{"formula": "GeTe", "sg": "Pnma", "xc": "r2SCAN+rVV10", "modulus of elasticity in shear [GPa]": 14, "elastic modulus (E) [GPa]": 36, "experiment": "GeTe (R3m): shear modulus = 23.4 GPa (ultrasonic pulse-echo time of flight), Young's modulus = 50.9 GPa (resonant ultrasound spectroscopy at room temperature)"}
{"formula": "Ba3Al6Si2O16", "sg": "C2", "case": "(100) surface", "xc": "PBEsol", "surface energy γ [J/m²]": 1.2}
{"formula": "MnCoNi6", "sg": "Fm-3m", "xc": "r²SCAN", "formation energy [eV/atom]": -0.1}
{"formula": "ZrSnO4", "sg": "Pc", "xc": "r²SCAN", "formation energy [eV/atom]": -2.8}
{"formula": "nitrogen(III) fluoride", "sg": "R-3", "xc": "r2SCAN+rVV10", "formation energy [eV/atom]": -0.6}
{"formula": "MgCu2Sn", "sg": "Fm-3m", "xc": "r²SCAN", "ratio of the second-largest to the largest principal plasma energy": 1, "total solar absorptance of a smooth, flat surface [%]": 31, "luminous transmittance in daylight (10 nm film) [%]": 8, "plasmonic quality factor −ε_1/ε_2 at 800 nm": 0.00, "reflectance at 800 nm [%]": 62, "reflectivity difference ΔR between polarisations at λ = 800 nm [points]": 0}
{"formula": "Sr2PaP3", "sg": "Fddd", "xc": "r2SCAN+rVV10", "ρ [g/cm3]": 5.23, "cohesive energy [eV/atom]": 4.97}
{"formula": "ZnZr4N6", "sg": "C2/m", "xc": "PBEsol", "computed lowest direct bandgap [eV]": 0.78}